## NaLiTa2O6 (Cmmm, no. 65)
SevenNet-0 (machine-learned potential) results
Hill-averaged shear modulus G_H: 98.07 GPa
VRH Young's modulus: 238.1 GPa
Poisson's ratio (Voigt–Reuss–Hill average): 0.214
speed of sound (longitudinal, polycrystalline): 6.302 km s⁻¹
transverse acoustic velocity v_T in polycrystalline form: 3.802 km s⁻¹
Debye temperature Θ_D from the average sound velocity: 547.6 K

## InSb (indium(III) antimonide), -1.5% biaxial strain parallel to (001)
DFT-LDA results
mean atomic volume: 33 Å^3/atom
experiment: unstrained InSb (F-43m): volume 33.98 Å³/atom (diffraction)

## In2AlAs3 (P3m1, no. 156), lattice parameters set to In2AlSb3 values
GGA-PBE results
remark: without LO-TO splitting
ω_max(Γ): 277 cm⁻¹

## K6NI3 (Fm-3m, no. 225), lattice parameters set to Tl6NI3 values
HSE results
calculated direct gap E_g,dir: 0.670 eV

## HfTi2SiO8 (Pmm2)
GGA-PBEsol results
mean atomic volume: 11 Å^3/atom

## CsCl-type LiHg (Pm-3m, no. 221), [110] axis strained uniaxially by +0.75%
GGA-PBE results
mean atomic volume: 17 Å^3/atom
experiment: unstrained LiHg (Pm-3m): volume 17.76 Å³/atom (diffraction)

## TaTiSi2 (Cmmm, no. 65)
vdW-DF-cx results
mean atomic volume: 15 Å^3/atom

## La4Y2O9 (C2/m, no. 12)
r²SCAN results
harmonic average of the effective mass of holes over crystal directions: 1.773 m₀

## TlAlCl4 (thallium tetrachloroaluminate) (I4/mcm, no. 140)
PET-MAD-S 1.6 (machine-learned potential) results
formation enthalpy: -1.5 eV atom⁻¹

## ScPb2NbO6 (P4/mmm, no. 123), lattice parameters set to LuPb2NbO6 values
SCAN results
calculated band-gap energy: 1.9 eV
experiment: unstrained ScPb2NbO6 (alloy, Pm-3m): band gap 3.2 eV (optical absorption edge)

## tetragonal germanium oxide
GGA-PBEsol results
total energy with respect to the Fd-3m structure: -221.5 meV per atom

## ordered Hf0.5Zr0.5O2 (Pc, no. 7)
GLLB-SC results
calculated direct gap E_g,dir: 7.442 eV

## CdZnNb2S7 (C2, no. 5), +1.5% biaxial strain in (001), no Poisson relaxation
PBE0@PBE results
calculated band-gap energy: 2.3 eV

## In2GaN3 (Cm, no. 8)
MACE-MPA-0 (machine-learned potential) results
Hill-averaged shear modulus G_H: 61.70 GPa
VRH Young's modulus: 158.7 GPa
Poisson's ratio (Voigt–Reuss–Hill average): 0.286
estimated Vickers hardness (empirical correlation): 9.316 GPa
speed of sound (longitudinal, polycrystalline): 5.629 km s⁻¹
transverse acoustic velocity v_T in polycrystalline form: 3.082 km s⁻¹

## Ga2AlBN4 (Pm, no. 6), -3% biaxial strain parallel to (001)
rSCAN results
elastic strain energy: 27.33 meV per atom
direction-averaged in-plane stress σ_ip (positive for tension): -15.25 GPa

## Na2MgSn (P63/mmc), +1% uniaxial strain along [0001]
WC results
elastic strain energy: 0.339 meV per atom
uniaxial stress (tension positive): 0.378 GPa

## ordered Sc0.6In0.4N (I4/mmm, no. 139)
GGA-PBEsol results
lattice parameter a: 3.209 Å
c lattice constant: 22.89 Å
mass density: 6.120 g/cm^3
mean NN distance: 2.238 Å

## MnCr2O4 (manganese chromite) (F-43m, no. 216)
HSE results
calculated band-gap energy: 3.7 eV
experiment: MnCr2O4 (Fd-3m): band gap 2.5 eV (single crystal, 10 K, optical conductivity onset from reflectivity)

## TaW2 (Fmmm, no. 69), +1.2% biaxial strain parallel to (001)
GGA-PBE results
maximum distance from W to its first-shell neighbors: 3.254 Å
(001) out-of-plane strain: -1.134 %

## chalcopyrite CuInSe2 (I-42d), -3% uniaxial strain along [001]
r²SCAN results
mean atomic volume: 24 Å^3/atom
experiment: unstrained CuInSe2 (I-42d): volume 24.30 Å³/atom (293 K, diffraction)

## Na2CaSnO4 (C2/m, no. 12), +1.6% biaxial strain in (010), no Poisson relaxation
GGA-PBEsol results
elastic strain energy: 3.269 meV per atom
direction-averaged in-plane stress σ_ip (positive for tension): 2.694 GPa

## LiAuO (Fddd, no. 70)
GGA-PBEsol results
remark: doubtful: it includes the strain energy of another functional's geometry
formation enthalpy: -0.9 eV atom⁻¹

## Sb2Te3 (antimony tritelluride) (R-3m, no. 166), pressure: 4.5 GPa
HSE results
calculated band-gap energy: 0.0 eV
experiment: Sb2Te3 (R-3m) at ambient pressure: band gap 0.3 eV (300 K)

## cubic zinc(II) sulfide, [111] axis strained uniaxially by +2%
GW (G0W0 from PBEsol) results
calculated band-gap energy: 3.2 eV
experiment: unstrained ZnS (sphalerite, F-43m): band gap 3.67 eV